cubic AlYLaAg (space group F-43m, no. 216) | PBEsol | elastic constant C44 32.07 GPa | Drude plasma energy (mean over directions) 1.894 eV | resistivity times mean free path, ρλ (mean over directions) 32.45 10⁻¹⁶ Ω m² | Poisson's ratio (Hill average) 0.348 | longitudinal speed of sound in a polycrystal 3.858 km/s | transverse speed of sound in a polycrystal 1.865 km/s
TaV2MoSe6 (space group R3), at 5 GPa | PBEsol | theoretical band gap 0.0 eV
β-Si₃N₄ | HSE06+BSE | binding energy of the lowest direct exciton 0.429 eV | refractive index at 589 nm with excitons 2.052; vs experimental value: refractive index = 2.05 (β, at 589 nm, least principal value); Si3N4 (γ (spinel type), Fd-3m): exciton binding energy = 0.6 eV
cubic Mo₄ZrSc (space group F-43m, no. 216) | HSE06 | Poisson's ratio (Hill average) 0.346 | longitudinal speed of sound in a polycrystal 5.887 km/s | transverse speed of sound in a polycrystal 2.860 km/s | elastic Debye temperature 365.6 K
cubic GaPtGe (space group F-43m, no. 216) | HSE06 | bulk modulus 131 GPa
CoFBr (space group P21/m) | BEEF-vdW | largest spin moment on one atom 2.594 μB
SrBa2Br5Cl (space group Cm) | PBEsol | volume 34 Å³/atom
CaCu4As2 (space group R-3m), +2.25% shear strain between [0001] and [1-100] | BEEF-vdW | theoretical band gap 0.0 eV
tetragonal ZnCd₂Se₃ (space group I-4m2, no. 119), at 6 GPa | PBEsol | lowest optical phonon at the zone centre (negative if imaginary) 22.11 cm⁻¹ | mean lattice thermal conductivity at 300 K 1.629 W/(m K) | lattice thermal conductivity across the c axis at 300 K 1.861 W/(m K) | mean lattice thermal conductivity at 300 K with a single isotope of each element 1.641 W/(m K); vs experimental value: ZnCd2Se3 (alloy, P63mc) at ambient pressure: thermal conductivity = 2.449 W/(m K) (295 K, photopyroelectric diffusivity and effusivity)
rhombohedral AgMgCl₃ (space group R-3, no. 148), +4.5% isotropic strain within the (0001) plane | r2SCAN+D3(BJ)-ATM | lowest optical phonon at the zone centre (negative if imaginary) 17.38 cm⁻¹ | mean electronic relative permittivity 3.275 | long-wavelength refractive index (mean over directions) 1.810 | birefringence (extraordinary less ordinary index) -0.075
CoNiCu4 (space group P4/mmm) | optPBE-vdW | density of states within about 0.4 eV of the Fermi level 0.871 states/eV per atom | spin polarisation near the Fermi level -31.81 % | largest spin moment on one atom 1.623 μB
rhombohedral Al₂ScCNO (space group R-3m, no. 166), +1.5% strain applied along the [11-20] axis | SevenNet-l3i5+D3(BJ) (machine-learned potential) (remark: without LO-TO splitting) | top optical phonon 738 cm-1
tetragonal PbHgSe₂ (space group P-4m2, no. 115) | PBEsol | volume 34 Å³/atom
orthorhombic CdZn₂S₂Se (space group Cmc2₁, no. 36) | SG4 | mean electronic relative permittivity 6.502 | long-wavelength refractive index (mean over directions) 2.550
Pd5Al3 (space group Cmmm), on the lattice of Ni5Al3 | LDA | density of states within about 0.2 eV of the Fermi level 0.263 states/eV per atom
chalcopyrite MgSiP₂ (space group I-42d, no. 122) | r2SCAN+D3(BJ)-ATM | mean electronic relative permittivity 7.713 | long-wavelength refractive index (mean over directions) 2.777; vs experimental value: electronic permittivity = 7.423 (single crystal, in the basal plane, ellipsometry)